| crystal | space group | case | method | cell volume per atom [Å³/atom] | measured |
|---|---|---|---|---|---|
| Ta₂W₃CrN₆ | C2/m | - | DFT (r2SCAN) | 10.0 | - |
| FeZnPb₂O₆ | R3 | - | DFT-PBEsol | 12.4 | - |
| TlHBr₂ | I4/mcm | - | DFT (r2SCAN) | 28.0 | - |
| LaGeNO₂ | Pmma | - | DFT-PBEsol | 11.4 | - |
| TaGe | F-43m | - | mBEEF | 23.8 | - |
| Au₄In₃Sb₃ | P3m1 | ε_biax = -1% in the (0001) plane | DFT (r2SCAN) | 24.0 | - |
| Ba2NiZn3Si2 | P3m1 | - | DFT-PBEsol | 21.9 | - |
| WTeO₆ | P6/mmm | - | DFT-PBEsol | 14.8 | - |
| InGa4AlN6 | P3 | -0.5% uniaxial strain along [0001] | r²SCAN+D3(BJ) | 11.9 | - |
| strontium indium oxide | Ama2 | ε_biax = -0.75% in the (001) plane | DFT (r2SCAN) | 17.4 | unstrained SrIn2O4 (Pnma): volume = 13.10 Å³/atom (diffraction) |
| Sr12Ag2MgIn | Cmmm | - | DFT (r2SCAN) | 44.0 | - |
| MnAu4Zn3 | I4/mmm | - | DFT-PBEsol | 15.4 | - |
| BiN₂F₅ | Immm | ε_biax = -1.5% in the (100) plane | rev-vdW-DF2 | 17.4 | - |
| hcp Cu | P63/mmc | +4.5% biaxial strain in the (0001) plane | ADP (force field) | 12.4 | unstrained Cu (Fm-3m): volume = 11.81 Å³/atom (diffraction) |
| NbTaW₄CN₅ | Pm | - | DFT-PBEsol | 10.3 | - |
| AgAlTe2 | Pmn21 | - | DFT (r2SCAN) | 31.0 | AgAlTe2 (I-42d): volume = 29.31 Å³/atom (diffraction) |
| xenon | Im-3m | - | CHGNet 0.3.0+D3(BJ) (machine-learned potential) | 70.2 | - |
| LaAuCu₄ | F-43m | - | DFT (r2SCAN) | 15.8 | - |
| FePt₂Zn | P4/mmm | - | N12 | 13.8 | - |
| CaLaLiSSe2 | Cmcm | - | GAM | 26.0 | - |
| Cr3Ir | Pm-3n | at 15 GPa | DFT-PBEsol | 11.6 | Cr3Ir (Pm-3n) at ambient pressure: volume = 12.85 Å³/atom (diffraction) |
| OsIn₂ | Fddd | - | SOGGA11-X | 18.3 | - |
| NbNi₅ | F-43m | pressure: 3 GPa | DFT-PBEsol | 11.4 | - |
| monochlorogermane | Cmc2₁ | ε_biax = -2% in the (001) plane | DFT (LDA) | 13.3 | - |